Calculated properties

Formula & Space group & System & Method & Remark & Result & lab value \\
\hline
Ga$_4$Pt & Fmmm & - & r2SCAN meta-GGA & - & mass density 8.616 g/cc; mean distance to the closest neighbouring atom 2.545 angstrom; unit cell dimension a 5.624 angstrom; unit cell dimension b 5.636 angstrom; unit cell dimension c 11.53 angstrom; average distance from the Ga site to its 4 nearest neighbors 2.619 angstrom & - \\
Co$_4$FeMnNi$_2$ & P3m1 & -2% biaxial strain in the (0001) plane & DFT-LDA & - & electronic density of states near the Fermi level (within about 0.2 eV) 1.352 states/eV per atom; spin polarization around the Fermi energy -11.59 %; maximum local spin moment 1.848 μ_B & - \\
SRO & C2/m & +1% biaxial strain in the (100) plane & DFT (PBE) & - & electronic density of states near the Fermi level (within about 0.4 eV) 0.622 states/eV per atom; energy relative to the unstrained structure 0.340 meV per atom; average in-plane normal stress (+ tensile, − compressive) 0.489 GPa & - \\
CoCu$_4$Ni$_2$ & Imm2 & +2.25% uniaxial strain along [010], other dimensions held & MACE-MPA-0 (machine-learned potential) & - & energy relative to the unstrained structure 3.484 meV per atom; uniaxial stress (+ tensile, − compressive) 4.245 GPa & - \\
ordered GaP$_{0.5}$Sb$_{0.5}$ & P3m1 & - & DFT-LDA & without LO-TO splitting & highest Γ-point phonon frequency 352 cm⁻¹ & - \\
TaVS5 & I4mm & - & DFT (PBEsol) & doubtful: it includes the strain energy of another functional's geometry & ΔE$_f$ -0.47 eV per atom & - \\
O$_5$TaV & P2$_1$/m & at 6 GPa & r2SCAN+rVV10 & - & calculated minimum direct band gap 2.060 eV & - \\
Ag4Se3 & R-3m & - & PET-OMat-S (machine-learned potential) & - & Hill shear modulus 8.64 GPa; polycrystalline Young's modulus (Hill) 24.80 GPa; C$_{11}$ 75.68 GPa; C$_{12}$ 64.08 GPa; C$_{13}$ 54.47 GPa; C$_{33}$ 75.70 GPa & - \\
Bi$_2$GeS$_2$Te$_2$ & - & 2D form, +3.2% uniaxial strain in its plane, at right angles to a shortest lattice vector, other dimensions held & HSE06 hybrid DFT & - & calculated minimum direct band gap 1.474 eV & - \\
Sc2Y2AlN5 & R3m & - & MACE-MPA-0 (machine-learned potential) & without LO-TO splitting & highest Γ-point phonon frequency 631 cm⁻¹ & - \\
NRu$_2$ & R$\bar{3}$m & on the lattice of Mo2N & DFT-LDA & - & mean distance to the closest neighbouring atom 2.130 angstrom; average distance from the Ru site to its 3 nearest neighbors 2.130 angstrom & - \\
beta-magnesium arsenide & - & - & DFT (PBE) & - & calculated energy gap 0.79 eV & Mg3As2 (cubic, Ia-3): band gap = 2.6 eV \\
BiSb$_3$Te$_6$ & - & 2D form, +3% biaxial strain in its plane & PET-OMat-S (machine-learned potential) & - & energy relative to the unstrained structure 11.73 meV per atom; average in-plane stress (tensile positive) 1.753 N/m & - \\
Mo3InTe3 & P63/m & +0.5% biaxial strain in the (11-20) plane & DFT (PBEsol) & - & unit cell dimension a 9.345 angstrom; unit cell dimension c 4.586 angstrom; mass density 7.559 g/cc; mean distance to the closest neighbouring atom 2.824 angstrom; shortest bond length from Te to its first coordination sphere 2.794 angstrom; maximum first-shell bond length around tellurium 2.862 angstrom & unstrained Mo3InTe3 (P63/m): a = 9.342 Å \\
HfO$_5$Sc$_2$ & Cmc2$_1$ & - & DFT (PBE) & - & m$_e$* 1.83 mₑ & - \\
HfO$_5$W & I4mm & - & LAK & doubtful & directional harmonic mean hole mass ⟨1/m$_h$*⟩⁻¹ 1.598 mₑ & - \\
cesium hexafluorozirconate & P$\bar{3}$m1 & - & HSE06 hybrid DFT & - & calculated minimum direct band gap 9.284 eV & - \\
SnSi3 & P3m1 & on the lattice of GeSi3 & DFT-LDA & - & minimum optical phonon frequency ω$_{min}$ at the Γ point (imaginary modes negative) 22.44 cm⁻¹ & - \\
Pb$_2$SeTe$_2$Zn & I4mm & - & DFT (PBE) & - & ΔE$_f$ -0.32 eV per atom & - \\
Al$_2$As$_3$Ga & Cmcm & - & DFT (PBE) & - & maximum first-shell bond length around gallium 2.490 angstrom & - \\
BeCd$_2$HgSe$_4$ & Pm & - & DFT (PBEsol) & - & directional harmonic mean hole mass ⟨1/m$_h$*⟩⁻¹ 0.123 mₑ & - \\
Cl$_5$O$_4$Re$_2$ & P1 & - & r2SCAN+rVV10 & - & unit cell dimension a 5.539 angstrom; unit cell dimension b 5.925 angstrom; unit cell dimension c 7.726 angstrom; mass density 4.349 g/cc; mean distance to the closest neighbouring atom 1.960 angstrom & a = 5.78, b = 6.02 Å (crystal structure determination, on the paper's own axes) \\
Rb2SbNbO6 & Fm-3m & - & DFT (PBEsol) & - & bulk modulus B$_0$ 174 GPa & - \\
PtSTe & Cm & +3% uniaxial strain along [010], other dimensions held & DFT (PBEsol) & - & mean distance to the closest neighbouring atom 2.502 angstrom; shortest bond length from Te to its first coordination sphere 2.641 angstrom; maximum first-shell bond length around tellurium 2.696 angstrom & - \\